Calculations on CsKSe (Pnma) with r2SCAN+rVV10 yield a magnetization M of 0.00 μ_B/atom. With HSE06, we obtain for Li2SrGeS4 (I-42m) a magnetization M of 0.00 μ_B/atom. With r2SCAN, we obtain for perovskite GdRhO3 a site magnetic moment (max.) of 6.84 Bohr magnetons, a volume magnetization μ0M of 0.00 T and a FM stabilisation energy against the most favourable competing order of -1 meV per magnetic atom. Calculations on NaScBr4 (#13) with r2SCAN yield a calculated bandgap energy of 3.40 eV. Calculations on KCuZr(CN2)3 (#173) with r2SCANh yield a magnetization M of 0.00 μ_B/atom. With r2SCAN0, we obtain for Ba2MgCl6 (#225) a calculated minimum direct energy gap of 6.60 eV, a theoretical density of 3.73 g/cm³ and an energy relative to the most stable decomposition products of 67 meV atom⁻¹. With r2SCAN, we obtain for Ca7Mg6 (P6/mmm) a theoretical density of 1.64 g/cm³, an energy relative to the most stable decomposition products of 65 meV atom⁻¹, a cohesive energy of 1.94 eV atom⁻¹ and a N(EF) of 0.83 per eV per atom. Calculations on RbCoCrCl6 (Cm) with r2SCAN+U yield a volume per atom of 24.5 Å³/atom. With r2SCAN, we obtain for ThVN3 (#221) a calculated bandgap energy of 0.00 eV. With r2SCAN, we obtain for Hf3W3In2 (#123) a formation energy of -0.08 eV atom⁻¹. With PBE, we obtain for Li2AlCrS4 (#13) a theoretical density of 2.88 g/cm³, an energy relative to the most stable decomposition products of 29 meV atom⁻¹ and a cohesive energy of 4.01 eV atom⁻¹. With r2SCAN+D4, we obtain for (C4N2Cl4)(Cl2)2 (#2) a theoretical density of 2.02 g/cm³. With HSEsol, we obtain for SrAg2SnSe4 (#40) a calculated minimum direct energy gap of 1.60 eV, a calculated band gap in the presence of spin-orbit coupling of 1.39 eV, a theoretical density of 5.72 g/cm³ and an energy relative to the most stable decomposition products of -2 meV atom⁻¹. Calculations on MoTcN10Cl4 (#8) with r2SCAN+rVV10 yield a theoretical density of 2.78 g/cm³, an energy relative to the most stable decomposition products of 39 meV atom⁻¹, a cohesive energy of 4.52 eV atom⁻¹ and a N(EF) of 0.13 per eV per atom. Calculations on FrCsSn2I6 (#225) with HSE06 yield a calculated bandgap energy of 0.51 eV. Calculations on Zr5Ti2Mo9Si2 (P3m1) with PBE yield a theoretical density of 7.70 g/cm³, an energy relative to the most stable decomposition products of 109 meV atom⁻¹, a cohesive energy of 6.21 eV atom⁻¹ and a N(EF) of 0.83 per eV per atom. Calculations on Na2Mn3F12 (#146) with r2SCAN+U yield a volume per atom of 13.3 Å³/atom. Calculations on Pt2CrO6 (#12) with r2SCAN+U yield a modulus of rigidity (G) of 63 GPa and a Young's modulus (Y) of 166 GPa. With r2SCAN, we obtain for YMn2P2 (#139) a site magnetic moment (max.) of 2.89 Bohr magnetons, a volume magnetization μ0M of 0.00 T, an absolute spin polarisation at the Fermi level of 0.0 % and a FM stabilisation energy against the most favourable competing order of -17 meV per magnetic atom. Calculations on Na4CaP2 (#166) with HSE06 yield a calculated bandgap energy of 1.59 eV. With r2SCAN+rVV10, we obtain for CsAgBr2 (#63) a theoretical density of 5.04 g/cm³, an energy relative to the most stable decomposition products of -6 meV atom⁻¹ and a cohesive energy of 2.98 eV atom⁻¹. Calculations on ScSeBr (#59) with an optimally tuned hybrid with spin-orbit coupling yield a calculated bandgap energy of 2.86 eV. With r2SCAN, we obtain for Ti2NiBe3 (#166) a site magnetic moment (max.) of 0.74 Bohr magnetons, a volume magnetization μ0M of 0.35 T, an absolute spin polarisation at the Fermi level of 28 % and a FM stabilisation energy against the most favourable competing order of 32 meV per magnetic atom. Experimentally, NaNbO3 (Pbcm) has a smallest direct gap of 4.45 eV (295 K, spectroscopic ellipsometry). Calculations on NaNbO3 (P4mm) with r2SCAN+U yield a calculated minimum direct energy gap of 3.06 eV. With r2SCAN+U+rVV10, we obtain for CoP2I6 (#15) a magnetization M of 0.00 μ_B/atom. Calculations on Eu(PF6)Cl (#160) (transition: Curie) with r2SCAN+rVV10 fit to orders, mean field yield a mean-field TC from exchange constants fitted to the energies of magnetic configurations of 9 K. Experimentally, CrCl3 (P3212) has a volume of 22.60 Å³/atom (diffraction). Calculations on monoclinic CrCl3 with r2SCAN+U yield a volume per atom of 23.7 Å³/atom. With r2SCAN+rVV10, we obtain for LiSbS2 (#15) a theoretical density of 3.81 g/cm³, an energy relative to the most stable decomposition products of 10 meV atom⁻¹ and a cohesive energy of 3.43 eV atom⁻¹. In the lab, MnNiSi (Pnma) shows a net moment of 0.873 μB/atom. Calculations on MnNiSi (#194) with r2SCAN+rVV10 yield a site magnetic moment (max.) of 3.39 Bohr magnetons, a volume magnetization μ0M of 0.00 T, an absolute spin polarisation at the Fermi level of 0.0 % and a FM stabilisation energy against the most favourable competing order of -24 meV per magnetic atom. Calculations on LuFeO3 orthoferrite with r2SCAN yield a formation energy of -2.78 eV atom⁻¹. With an optimally tuned hybrid (PBE-based, with a spin-orbit correction), we obtain for Ca2RuH4 (#63) an excess of the minimum direct energy gap over Eg as predicted by the optimally tuned hybrid of 0.06 eV. In experiments on KVO3 (Pbcm), the density is 2.9 g/cm³ (orthorhombic, directly measured). Calculations on KVO3 (Pbcm) with r2SCAN+rVV10 yield a theoretical density of 3.02 g/cm³, an energy relative to the most stable decomposition products of -21 meV atom⁻¹ and a cohesive energy of 5.45 eV atom⁻¹.